First-principles data

RPBE gives a neutral vacant molybdenum site (VMo) (site 1 of 2) in MoN (P6_3/mmc, No. 194) (supercell size: 32 atoms, chemical potential limit: N-rich) (remark: doubtful: it includes the strain energy of another functional's geometry) a formation energy of -0.51 eV. r²SCAN+rVV10 predicts that the (110) facet of AlSb (8.7 Å thick layer) has an ionization energy of 5.12 eV. Measurements on it find an ionisation energy of 5.22 eV (single crystal, (110) face, 2e+17 carriers per cm³, 300 K, p-type, photoemission threshold). DFT (PBE) gives zinc-site gold (AuZn) in Cu4Zn (I4/m, No. 87) (doped with 25% gold) a lattice constant a of 5.842 Å, a lattice constant c of 3.697 Å, a mean distance from the doped site to its 12 nearest neighbours of 2.654 Å and a change in volume per atom of 1.788 %. WC predicts that the (001) facet of rock-salt GaN (8.5 Å thick layer) has an electron affinity of 4.53 eV. When GaN (wurtzite, P63mc) is measured, the electron affinity is 4.1 eV (298 K). HSE06 hybrid DFT gives the (100) facet of IScSe2Sn (I-4m2, No. 119) (9.0 Å thick layer) a calculated smallest direct gap of 2.079 eV. r2SCAN meta-GGA predicts that C3Ge2Si5 (Cm, No. 8) has a density of states within about 0.4 eV of the Fermi level of 0.097 states/eV per atom. DFT (PBE) predicts that a neutral vacant cesium site (VCs) in Br3CsPb (I4/mcm, No. 140) (30-atom supercell, referenced to the pure elements) (remark: doubtful) has a formation energy of 4.15 eV. DFT-LDA predicts that the (110) facet of Cs2HgO2 (I4/mmm, No. 139) (9.6 Å thick layer) (remark: doubtful: it includes the strain energy of another functional's geometry) has a surface energy of 0.23 J/m². PET-OMat-S (machine-learned potential) gives Sb substituting for Sn in CdSnO3 (R32) (1 in 6) a substitution energy of 0.86 eV. LDA (VWN) gives the (010) surface of TiSi (Cmmm) (8.3 Å film) (remark: doubtful: it includes the strain energy of another functional's geometry) a surface energy of 1.51 J/m². DFT (PBEsol) predicts that Al2LaLuO6 (Imm2, No. 44) has a mean electronic relative permittivity of 4.461 and a long-wavelength refractive index (mean over directions) of 2.112. DFT-LDA gives GeSb2SeTe3 (R3m) a shear modulus (Hill average) of 29.46 GPa, a Young's modulus (Hill average) of 72.88 GPa, an elastic constant C11 of 92.85 GPa, an elastic constant C12 of 25.25 GPa and an elastic constant C13 of 30.87 GPa. DFT-LDA predicts that Ag2In5 (C2/m, No. 12) has a density of states within about 0.2 eV of the Fermi level of 0.392 states/eV per atom. r2SCAN meta-GGA gives the (0001) facet of HfSn2 (P6_222, No. 180) (10.1 Å thick layer) (remark: doubtful) a density of states within about 0.2 eV of the Fermi level of 0.501 states/eV per atom. LAK gives the (010) surface of Ag2PdO2 (Immm) (9.1 Å film) (remark: doubtful: it includes the strain energy of another functional's geometry) a surface energy of 0.77 J/m². DFT-LDA predicts that an isolated sheet of BiSb3Te6 has an electron affinity of 4.58 eV. DFT (PBEsol) predicts that CNY (C2/m, No. 12) has a volume of 13.7 Å³ per atom. PET-OMat-S (machine-learned potential) predicts that CoMo2S4 (C2/m, No. 12) has a volume of 15.3 Å³ per atom. When CoMo2S4 (C2/m) is measured, the volume is 15.82 Å³/atom (diffraction). DFT (PBE) gives a neutral Te-on-Sb antisite (next to 2 Se and 4 Te) in Sb4Se3Te3 (P-1) (30-atom cell, from the pure elements) (remark: doubtful: it includes the strain energy of another functional's geometry) a formation energy of 0.89 eV. DFT (PBE) gives the (10-10) facet of AgCu2Ni (P-3m1, No. 164) (4.6 Å thick layer) a calculated band gap of 0.00 eV. DFT (PBE) predicts that MgCd3Se2Te2 (P3m1) (remark: without LO-TO splitting) has a highest zone-center phonon of 270 cm⁻¹. PBE+D3(BJ) predicts that oxygen-site nitrogen (NO) (site 3 of 3) in O2Si (Ima2, No. 46) (doped with 12.5% nitrogen) has a net spin moment of the cell of 1 μB and a largest spin moment on one atom of 0.287 μB. DFT (PBEsol) predicts that Ti2S3O (Amm2) (remark: doubtful: the cell and its end members may not have kept one structure) has an energy of mixing from TiO2 and TiS2 in the P42/mnm structure of 33.60 meV/atom. PBE+D3(BJ) gives Al4SSeTe2 (P3m1, No. 156) a density of 3.700 g/cm³, a mean distance to the nearest neighbour of 2.518 Å, a lattice constant a of 3.856 Å, a lattice constant c of 16.53 Å and a mean distance from Al to its 4 nearest neighbours of 2.540 Å. DFT (PBEsol) predicts that a neutral Se vacancy in MgHgSeTe (R3m) (28-atom cell, from the pure elements) has a formation energy of 2.30 eV. MACE-MPA-0 (machine-learned potential) predicts that CsTlI2Br (P4/mmm) has a bulk modulus of 16 GPa. PBE+D3(BJ) gives an isolated sheet of BeS2Sn (Cm, No. 8) (thickness of 4 layers) a cleavage energy of 0.47 J/m². r2SCAN meta-GGA predicts that the (010) facet of As3Nb4P (Cm, No. 8) (5.1 Å thick layer) has a mean distance to the nearest neighbour of 2.502 Å, a distance between the film's outermost nuclei of 3.531 Å and a shortest distance between two atoms of 2.396 Å. DFT (PBEsol) gives the (11-20) facet of hcp Rh (P6_3/mmc, No. 194) (5.5 Å thick layer) (remark: doubtful: it includes the strain energy of another functional's geometry) a surface energy of 2.87 J/m². r2SCAN meta-GGA gives a (0001)-oriented film of N4Si3 (film thickness ~7 Å) an ionization energy of 6.00 eV. DFT (PBE) predicts that a (110)-oriented film of NiPt (~12 Å slab cut parallel to {100} of the cubic parent structure, with Fe occupying the outermost Pt sites) has a mean distance to the nearest neighbour of 2.545 Å, a height between the outermost atoms of 9.284 Å and a distance from a replaced site to the nearest atom of the rest of the film of 2.480 Å. PBE+D3 predicts that Sb2Se3 (Pnma, No. 62) has a hole mass (harmonic mean over directions) of 0.401 m_e.